{"compound": "TaNb3Pt8", "space_group": "Immm", "method": "HSE12s", "volume [Å3/atom]": 16.0}
{"compound": "orthorhombic ScCu3O6", "space_group": "Cmmm, orthorhombic", "system": "uniaxial [010] strain of -1.5%", "method": "PBEsol", "volume [Å3/atom]": 10.1}
{"compound": "trigonal Cu2AsCl", "space_group": "P3m1, trigonal", "system": "P = 3 GPa", "method": "PBEsol", "volume [Å3/atom]": 15.9}
{"compound": "orthorhombic SrZnF4", "space_group": "Cmcm, orthorhombic", "method": "r2SCAN", "volume [Å3/atom]": 14.1, "measured": "SrZnF4 (I41/a): volume 14.42 Å³/atom (diffraction)"}